Calculated properties

In experiments on unstrained Rb2MoO4 (I, monoclinic, C2/m), the density is 3.877 g/cm³ (X-ray powder diffraction). Calculations on Rb2MoO4 (C2/m) (+2.25% uniaxial strain along [100]) with PBEsol yield a lattice parameter a of 13.03 Å, a b-axis length of 6.151 Å, a cell parameter along the c axis of 7.806 Å, a calculated density of 3.918 g/cm3, an average nearest-neighbor distance of 2.071 Å and a distance from rubidium to the closest atom in its first coordination shell of 2.806 Å.
With HSE06@PBE, we obtain for Zn2Cd3BeS6 (P3m1) a calculated direct band gap of 2.483 eV.
With r2SCAN, we obtain for a sheet of As an E_vac − E_CBM of 3.84 eV.
As measured, Ni3Fe (Pm-3m) has a C11 of 246 GPa (298 K). With PBEsol, we obtain for awaruite (Ni3Fe) a N(E) within ~0.2 eV of EF of 0.748 states/eV per atom, a Fermi velocity averaged over the Fermi surface of 3.184 10⁵ m/s, an electron spin polarization in an energy window around EF of -59.91 %, a G_Hill of 108.1 GPa, a modulus of elasticity (Hill average) of 279.3 GPa and an elastic modulus C11 of 312.6 GPa.
Experiment gives unstrained GaP (F-43m) a volume of 20.24 Å³/atom (diffraction). Calculations on wurtzite GaP (P6_3mc) (+0.5% uniaxial strain along [11-20]) with PBEsol yield a V/N of 20.1 A^3/atom.
With PBEsol, we obtain for Ga3CdZn2Sc3O12 (Cm) (-3% uniaxial strain along [010]) a lattice parameter a of 5.792 Å, a b-axis length of 9.607 Å, a cell parameter along the c axis of 8.873 Å, a calculated density of 5.378 g/cm3, an average nearest-neighbor distance of 1.972 Å and a distance from zinc to the closest atom in its first coordination shell of 1.939 Å.
Calculations on Mg4Te3Se (P-43m) with r2SCAN yield a hole effective mass (harmonic mean over directions) of 0.482 m_e.
With PBEsol, we obtain for CaAl2Si2-type Cd2BaAs2 a G_Hill of 28.85 GPa, a modulus of elasticity (Hill average) of 72.95 GPa, an elastic modulus C11 of 99.39 GPa, an elastic modulus C12 of 30.87 GPa and an elastic modulus C13 of 29.69 GPa.
Calculations on Ge5Si3 (R3m) (+2.25% uniaxial strain along [0001], other dimensions held) with LDA yield an electron band mass of 0.15 m_e.
With HSE06@PBE, we obtain for Ba2OCl2 (Cmmm) (on the lattice of Ba2OBr2) a calculated direct band gap of 4.824 eV.
With PBEsol, we obtain for PbSiGe2 (P-4m2) (remark: without LO-TO splitting) a maximum zone-center phonon frequency (no LO-TO splitting) of 349 cm-1.
Calculations on ZnMgGe2O6 (R3) (+2% biaxial strain in the (0001) plane, other dimensions held) with HSE06@PBE yield a calculated Eg of 4.42 eV.
With MACE-MPA-0 (machine-learned potential), we obtain for CdSiCTe (P3m1) a formation energy of 0.59 eV atom⁻¹.
Measurements on HfO2 (phase not stated) find a band gap of 6.0 eV (gate oxide). Calculations on HfO2 (P42/nmc) with HSE06 yield a calculated Eg of 6.33 eV.
With mBJ, we obtain for ZnCdTe2 (P3m1) (+1.5% biaxial strain in the (0001) plane) a hole effective mass (harmonic mean over directions) of 0.375 m_e.
With revTPSS, we obtain for ZnGeN2 (P-6m2) (remark: doubtful) a N(E) within ~0.2 eV of EF of 0.327 states/eV per atom.
Calculations on SiSn (Imm2) with SevenNet-0 (machine-learned potential) yield a V/N of 27.3 A^3/atom.
Calculations on WSe3 (Pm-3m) with AM05 yield a V/N of 29.2 A^3/atom.
With rigid-ion Morse (force field), we obtain for Ca4ZnO5 (R-3m) (remark: without LO-TO splitting) a maximum zone-center phonon frequency (no LO-TO splitting) of 634 cm-1.
Calculations on MnTe (Cmc2_1) (+1.5% uniaxial strain along [010]) with r2SCAN yield a magnetic moment of 0.00 Bohr magnetons per atom.
With PBE+D3(BJ), we obtain for In8Se5S3 (P3m1) (remark: without LO-TO splitting) a maximum zone-center phonon frequency (no LO-TO splitting) of 268 cm-1.
Calculations on AlCu2ScO4 (C2/m) with PBEsol yield a lattice parameter a of 11.47 Å, a b-axis length of 3.025 Å, a cell parameter along the c axis of 5.285 Å, a calculated density of 4.821 g/cm3, an average nearest-neighbor distance of 1.882 Å and a β angle of the conventional unit cell of 98.68 °.
Calculations on TaSbO5 (P2/m) with MACE-MPA-0 (machine-learned potential) (remark: without LO-TO splitting) yield a maximum zone-center phonon frequency (no LO-TO splitting) of 841 cm-1.
Calculations on NbTa5N6 (Cm) with PET-MAD-S 1.6 (machine-learned potential) yield a V/N of 11.5 A^3/atom.